Calculated properties

Q: What does PBE give for Sc2GaAlO6 [R3, no. 146]?
A: The theoretical lowest direct band-gap energy E_dir is 4.455 eV.

Task: estimate the r²SCAN result for InAl3O6 [Cm] (+1.6% biaxial strain in the (010) plane).
Answer: E_strain 5.939 meV atom⁻¹ and average in-plane stress (tensile positive) 5.861 GPa

Task: estimate the PBEsol result for chalcopyrite ZnSiAs2 [I-42d] (-3% biaxial strain in the (001) plane).
Answer: theoretical E_gap 0.9 eV
In experiments on unstrained ZnSiAs2 (I-42d), the band gap is 1.7 eV.

Q: What does PBE give for MnCoSn2O6 [R3, no. 146] ((0001) in-plane biaxial strain of +3%) (remark: not the ground state)?
A: The perpendicular strain ε_⊥ along the (0001) normal is -2.894 %.

Task: estimate the PBEsol result for V2Al5 [P4/mbm, no. 127] (+1% biaxial strain in (001), no Poisson relaxation).
Answer: mean nearest-neighbour (NN) spacing 2.678 angstrom, min. Al–1NN distance 2.658 angstrom and distance from Al to its farthest first-shell neighbor 2.946 angstrom

Task: estimate the PBE result for Eu3FeO [Pm-3m, no. 221] ((110) in-plane biaxial strain of -3%) (remark: doubtful).
Answer: average DOS within approximately ±0.2 eV of the Fermi level 2.234 states/eV per atom and spin polarization around the Fermi energy 39.25 %

Q: What does LDA give for SnGe6Pb [P3m1, no. 156]?
A: The atomic volume is 26 Å³/atom.

Task: estimate the MACE-MPA-0 (machine-learned potential) result for Sc2AlN3 [Immm, no. 71].
Answer: atomic volume 11 Å³/atom

Task: estimate the PET-OMat-S+D3(BJ) (machine-learned potential) result for SnBi2Sb2Te7 [P-3m1] (at 1.5 GPa).
Answer: atomic volume 31 Å³/atom

Q: What does r²SCAN give for Nb2TiVSe8 [C2/m, no. 12] ((001) in-plane biaxial strain of -0.75%)?
A: The magnetic moment per atom is 0.2 μ_B/atom.

Q: What does PBEsol give for Lu2YSc3O9 [P3m1, no. 156]?
A: The atomic volume is 12 Å³/atom.

Task: estimate the vdW-DF result for MgI2 [R-3m, no. 166] ((0001) in-plane biaxial strain of -2.4%) (remark: without LO-TO splitting).
Answer: highest Γ-point phonon frequency 282 1/cm

Q: What does PBEsol give for GeSn2N4 [P21/m, no. 11]?
A: The theoretical lowest direct band-gap energy E_dir is 0.541 eV.

Task: estimate the PBEsol result for Cd2SeTe [P3m1, no. 156].
Answer: stiffness matrix element C33 75.39 GPa, stiffness matrix element C44 11.77 GPa, Poisson's ratio (Voigt–Reuss–Hill average) 0.360, longitudinal wave velocity of the polycrystalline aggregate 3.336 km/s, v_t (polycrystal) 1.559 km/s and Θ_D (elastic) 166.2 K

Task: estimate the GW (G₀W₀@PBE) result for Ge2SSe [R-3m, no. 166] (under 2 GPa pressure) (remark: doubtful: the gap is so narrow that the bands may be crossed or inverted).
Answer: theoretical E_gap 0.1 eV
In the lab, Ge2SSe (alloy, Pnma) at ambient pressure shows a band gap of 1.38 eV (polarised absorption and photoreflectance).

Task: estimate the PET-OMat-S (machine-learned potential) result for TaWO4 [I41md, no. 109] (remark: doubtful: it relaxed to a cell whose proportions differ from the given one's by over 8%).
Answer: stiffness matrix element C44 71.26 GPa, Poisson's ratio (Voigt–Reuss–Hill average) 0.332, longitudinal wave velocity of the polycrystalline aggregate 5.663 km/s, v_t (polycrystal) 2.843 km/s and Θ_D (elastic) 408.1 K

Task: estimate the PBE result for HfNbP2 [P-6m2, no. 187] (+1.5% strain applied along the [1-100] axis).
Answer: theoretical E_gap 0.0 eV

Q: What does PBEsol give for MnNiP [P-62m, no. 189] ((11-20) in-plane biaxial strain of -0.8%)?
A: The perpendicular strain ε_⊥ along the (11-20) normal is 0.769 %.

Task: estimate the PBEsol result for Y2VPO8 [I-4m2] (-3% biaxial strain in the (001) plane, other dimensions held).
Answer: theoretical E_gap 3.1 eV

Q: What does PBE give for ideal β-cristobalite GeO2 [Fd-3m]?
A: The theoretical lowest direct band-gap energy E_dir is 2.564 eV.
As measured, GeO2 (rutile, P42/mnm) has a band gap of 4.6 eV.

Task: estimate the PBE result for shandite-type Co3InSnS2 ((11-20) in-plane biaxial strain of +3%).
Answer: E_strain 15.80 meV atom⁻¹ and average in-plane stress (tensile positive) 5.190 GPa

Q: What does rSCAN give for Cd5SSe4 [R3m, no. 160] (+3% biaxial strain in (001), no Poisson relaxation)?
A: The theoretical E_gap is 0.9 eV.

Task: estimate the PBEsol result for HfTi3O8 [C2/m, no. 12].
Answer: reciprocal of the direction-averaged inverse hole effective mass 2.596 m_0

Task: estimate the r²SCAN result for a sheet of CdSeMoO6 (in-plane strain: -1.5%, biaxial).
Answer: ionization potential (IP) 8.9 eV

Q: What does PBEsol give for InSn3 [Fm-3m] (remark: doubtful)?
A: The mean Fermi speed is 10.70 10⁵ m/s.

Task: estimate the PBEsol result for W2MoSi6 [C222, no. 21] ((001) in-plane biaxial strain of -1%).
Answer: E_strain 3.867 meV atom⁻¹ and average in-plane stress (tensile positive) -4.671 GPa

Task: estimate the LAK result for SrV2As2 [P-3m1, no. 164] (in the SrMn2As2 lattice).
Answer: average DOS within approximately ±0.2 eV of the Fermi level 0.571 states/eV per atom and maximum local spin moment 1.806 Bohr magnetons

Task: estimate the PBE result for TiCuAl2 [R3m].
Answer: average DOS within approximately ±0.2 eV of the Fermi level 0.605 states/eV per atom, mean Fermi speed 3.114 10⁵ m/s, ħω_p (directional average) 3.979 eV, ab-plane unscreened plasma frequency 4.583 eV, (ρλ)_avg over directions 15.17 10⁻¹⁶ Ω m² and basal-plane ρλ 12.19 10⁻¹⁶ Ω m²

Q: What does PBEsol give for Co8Si3Ge [Pm] (no spin)?
A: The average DOS within approximately ±0.4 eV of the Fermi level is 1.089 states/eV per atom.

Q: What does SevenNet-0 (machine-learned potential) give for CrW3C2N2 [Fmm2] (+2.4% biaxial strain in the (001) plane)?
A: The atomic volume is 10 Å³/atom.

Q: What does PBEsol give for Ni3Cd3Te4 [Pm, no. 6] (-2.4% biaxial strain in (010), no Poisson relaxation)?
A: The theoretical E_gap is 0.0 eV.

Q: What does rev-vdW-DF2 give for W4Se5Te3 [Pm]?
A: The theoretical E_gap is 0.8 eV.